DFT results

| crystal | symmetry | case | theory | result | measured |
|---|---|---|---|---|---|
| K2SrBe2F8 | R-3m | - | HSE06 | calculated smallest direct gap 9.77 eV | - |
| NaInS2 | R-3m | - | r2SCAN | shear modulus μ 33 GPa; modulus of elasticity 82 GPa | - |
| Sr2Ru3O8 | C2/m | - | PBE0 | mean atomic volume 13.7 A^3/atom | - |
| zincblende aluminium arsenide | F-43m | - | derived from the RPA on a second structure type (on r2SCAN's orbitals) | abs(ΔE_RPA) relative to the B1 phase 355 meV/atom | - |
| Mg2ZnAs2 | P3m1 | - | HSE06 | calculated smallest direct gap 1.44 eV | - |
| FeCo3Ge | R3m | (01-18) surface plane | r2SCAN | surface energy σ 2.01 J m-2 | - |
| Sr2O(CN2) | Pnma | (210) surface plane | r2SCAN | surface energy σ 0.62 J m-2 | - |
| CuAlTeSe | Cc | - | r2SCAN+rVV10 | net spin moment 0.00 μB per atom | - |
| Bi4Mn3ScO12 | C2 | (10-1) surface plane | r2SCAN | surface energy σ 0.64 J m-2 | - |
| α-BeH2 | Ibam | no spin | r2SCAN+rVV10 | mean atomic volume 7.7 A^3/atom | BeH2 (Ibam): volume 8.09 Å³/atom (diffraction) |
| CrTi2O5 | C2/c | - | HSE06 | mean atomic volume 10.4 A^3/atom | volume 10.37 Å³/atom (diffraction) |
| CF4 | C2/c | (201) surface | r2SCAN+D4 | surface energy σ 0.07 J m-2 | - |
| SrB2C2 | I4/mcm | - | r2SCAN | ΔH_f -0.38 eV atom⁻¹ | - |
| Hf2Bi | I4/mmm | (001) surface | r2SCAN+D4 | work function Φ 3.41 eV | - |
| Mn5Co2 | R-3m | - | r2SCAN | −ΔE_rxn for N2 uptake 3.02 eV per molecule; relative mass taken up as N2 in the first step 1.2 % | - |
| Ni4ZnAl3 | Pmmm | - | r2SCAN | shear modulus μ 71 GPa; modulus of elasticity 188 GPa | - |
| Nb3B2 | P4/mbm | (210) surface plane | r2SCAN | work function Φ 4.39 eV | Nb3B2 (P4/mbm): work function 3.35 eV (extrapolated to 0 K from linear high-temperature dependence) |
| Y3Zr2N4 | C2/m | - | r2SCAN | mean atomic volume 15.3 A^3/atom | - |
| B2 MnRh | - | - | r2SCAN | shear modulus μ 64 GPa; modulus of elasticity 172 GPa | - |
| Tm2Ni2Cd3 | Cmmm | - | r2SCAN | ΔH_f -0.38 eV atom⁻¹ | - |
| Ba3SrSb2O9 | P-1 | - | r2SCAN | ΔH_f -2.54 eV atom⁻¹ | - |
| Mg4Te3Se | Pmn2_1 | (210) surface plane | r2SCAN | surface energy σ 0.38 J m-2 | - |
| Sr2CuF6 | Cmce | start: HSE06 | spin-polarised G0W0 from HSE06 | HSE06+G0W0 offset of the lowest empty d level above the conduction band minimum 0.00 eV | - |
| Sc7Ge2Te2 | Imm2 | without spin polarization | r2SCAN | mass density 4.82 g/cm³; cohesive energy 4.59 eV atom⁻¹; DOS at the Fermi level 0.833 per eV per atom | - |
| La2Pt8B | Amm2 | - | r2SCAN | B_0 178 GPa | - |
| gamma-disodium tetrafluoroberyllate | Pnma | - | r2SCAN+rVV10 | ΔH_f -3.27 eV atom⁻¹ | - |
| α-copper divanadate | - | - | r2SCAN | net spin moment 0.00 μB per atom | - |
| Ti2CuIn | I4/mmm | - | PBEsol | ΔH_f -0.15 eV atom⁻¹ | - |
| magnesium zirconium trioxide | R3c | (11-20) surface plane | r2SCAN | VBM depth below vacuum 6.87 eV | - |
| Li2VF6 | P4_2/mnm | - | HSE06 | mean atomic volume 10.6 A^3/atom | - |
| ScAlCO | P6_3mc | - | r2SCAN | net spin moment 0.00 μB per atom | - |
| Zr2FeCo3 | R-3m | (01-15) surface plane | r2SCAN | work function Φ 3.98 eV | - |